First-principles data

According to GGA-PBEsol, cubic CaAl2O4 (Fd-3m) has a hole mass (harmonic mean over directions) of 2.744 m_e, a shear modulus (Hill average) of 50.24 GPa, a Young's modulus (Hill average) of 137.2 GPa, an elastic constant C11 of 199.1 GPa and an elastic constant C12 of 156.1 GPa.

According to GGA-PBEsol, CaYB4 (P6/mmm) (on the lattice of CaScB4) has a resistivity from phonons at 300 K (in the basal plane) of 16.93 μΩ cm, a resistivity from phonons at 300 K (along c) of 130.9 μΩ cm, an electron-phonon coupling constant λ of 0.371 and an electrons' mean free path at 300 K of 9.248 nm.

According to AM05, tetragonal Si4CGe3 (P-4m2) has a density of states within about 0.2 eV of the Fermi level of 0.092 states/eV per atom.

At the HSE level, trigonal BaBeSbH (P3m1) (remark: doubtful: it includes the strain energy of another functional's geometry) shows a formation energy of -0.72 eV per atom.

According to r2SCAN+D3(BJ), rhombohedral TiSn2S3Se3 (R3) (remark: doubtful: the gap is so narrow that the bands may be inverted) has a hole mass (harmonic mean over directions) of 0.449 m_e.

According to GGA-PBEsol, tetragonal Ta2Cu (I4/mmm) has a volume of 15.7 Å³ per atom.

At the BEEF-vdW level, triclinic NbMo4 (P-1) shows a volume of 16.3 Å³ per atom.

At the revM11 level, tetragonal MgZrN2 (I41/amd) (biaxial ε_∥ = -3%, (001) plane) shows a calculated smallest direct gap of 6.891 eV.

According to mTASK, tetragonal Ra2AuInO4 (P4/mmm) (biaxial ε_∥ = +1.5%, (110) plane) has a calculated band gap of 2.31 eV.

At the PET-OMat-S (machine-learned potential) level, In3GaP3Sb (R3m) (-1.5% uniaxial strain along [1-100]) shows a lowest optical phonon at the zone centre (negative if imaginary) of 37.00 cm⁻¹.

According to PET-OMAD-S (machine-learned potential), TiIn (P4/mmm) has a bulk modulus of 98 GPa.

At the PET-MAD-S 1.6 (machine-learned potential) level, In2CH2 (P-3m1) shows a formation energy of 0.63 eV per atom.

According to r2SCAN+D3(BJ), monoclinic N3SO2F (Cc) has a density of 2.129 g/cm³, a mean distance to the nearest neighbour of 1.327 Å, a β of the conventional cell of 121.1 °, a shortest distance from O to its first shell of neighbours of 1.414 Å and a longest distance from O to its first shell of neighbours of 1.418 Å.

At the LDA+SOC level, cubic Zr3TaC (Pm-3m) shows a lowest optical phonon at the zone centre (negative if imaginary) of 123.3 cm⁻¹.

According to SevenNet-l3i5+D3(BJ) (machine-learned potential), monoclinic NbOClBr2 (C2) has a lowest optical phonon at the zone centre (negative if imaginary) of 29.57 cm⁻¹.

At the r²SCAN level, tetragonal SrLaS2F (P4/nmm) shows a volume of 24.3 Å³ per atom.

At the GGA-PBEsol level, GaScGe2O7 (C2) (remark: without LO-TO splitting) shows a highest zone-center phonon of 932 cm⁻¹.

At the SevenNet-l3i5 (machine-learned potential) level, K2NiF4-type Ba2RuO4 (I4/mmm) shows a lowest optical phonon at the zone centre (negative if imaginary) of 85.25 cm⁻¹.

According to PET-MAD-S 1.6 (machine-learned potential), zinc-blende InP (F-43m) has a mean lattice thermal conductivity at 300 K of 74.83 W/(m K) and a mean lattice thermal conductivity at 300 K with a single isotope of each element of 75.60 W/(m K). Experiment gives it a thermal conductivity of 68 W/(m K) (300 K, handbook value).

At the GGA-PBEsol level, cubic CuSnBi (F-43m) shows a bulk modulus of 70 GPa.

At the r²SCAN level, monoclinic SnPbGe7Si (Cm) shows a formation energy of 0.09 eV per atom.

According to SevenNet-l3i5+D3(BJ) (machine-learned potential), monoclinic SrZn2F6 (C2/m) has a bulk modulus of 60 GPa.

At the optB86b-vdW level, tetragonal MgAg2HfTe4 (I-42m) shows a hole mass (harmonic mean over directions) of 0.970 m_e.

At the PET-OMat-S+D3(BJ) (machine-learned potential) level, chalcopyrite ZnSnP2 (biaxial ε_∥ = -1%, (001) plane) shows a mean lattice thermal conductivity at 300 K of 40.40 W/(m K), a lattice thermal conductivity across the c axis at 300 K of 39.76 W/(m K), a lattice thermal conductivity along the c axis at 300 K of 41.69 W/(m K) and a mean lattice thermal conductivity at 300 K with a single isotope of each element of 46.88 W/(m K). When unstrained ZnSnP2 (I-42d) is measured, the thermal conductivity is 4.2 W/(m K) (polycrystal, 300 K, flash thermal diffusivity).